First-principles data

Compound & Symmetry & Case & Theory & Remark & Result & experiment \\
\hline
Si & Pm-3m, No. 221 & - & r²SCAN & doubtful & mean magnitude of the group velocity on the Fermi surface 13.52 10⁵ m/s & - \\
MnSn$_{2}$TaO$_{8}$ & Immm, No. 71 & - & r2SCAN+rVV10 & - & maximum local spin moment 3.466 μ_B & - \\
NbNiSi$_{3}$ & Cmmm, No. 65 & -1.6% [001] uniaxial strain & HSE06 & - & DOS within ~0.2 eV of E$_{F}$ 0.416 states/eV per atom; energy difference ΔE with respect to the unstrained lattice 2.522 meV/atom; uniaxial stress (+ tensile, − compressive) -3.403 GPa & - \\
Ta$_{2}$O$_{5}$ & P-1, No. 2 & at the lattice parameters of V$_{2}$O$_{5}$ & GLLB-SC & - & calculated smallest direct gap 5.753 eV & unstrained Ta2O5 (Amm2): band gap 4.0 eV (powder, diffuse reflectance) \\
HfNi2Sb & Fm-3m & - & PBEsol & - & heat of formation -0.42 eV per atom & - \\
FeCu3 & I4/mmm & - & HSE06 & - & magnetic moment per atom 0.86 Bohr magnetons per atom & - \\
CdN$_{3}$ & P2$_{1}$/c, No. 14 & - & HSE03 & - & calculated E$_{gap}$ 2.12 eV & - \\
tetragonal CsSnBr$_{3}$ & - & biaxial ε$_{∥}$ = +3%, (001) plane & PBEsol & - & energy difference ΔE with respect to the unstrained lattice 7.776 meV/atom; average in-plane stress (tensile positive) 1.087 GPa & - \\
Ti$_{2}$RuNi$_{2}$Al$_{5}$ & P4/mmm, No. 123 & - & r2SCAN+rVV10 & - & heat of formation -0.59 eV per atom & - \\
MnFe$_{2}$Ni$_{8}$ & C2/m, No. 12 & - & LDA & - & DOS within ~0.4 eV of E$_{F}$ 1.228 states/eV per atom; spin polarization near the Fermi level -21.98 %; maximum local spin moment 2.923 μ_B & - \\
Sc4RhCo2Hg & R-3m & -2.4% biaxial strain in the (0001) plane & MACE-MPA-0 (machine-learned potential) & - & cell volume per atom 16.9 A^3/atom & - \\
CaHF & P4/nmm, No. 129 & - & HSE06+BSE & - & median energy of optical transitions 7.586 eV & - \\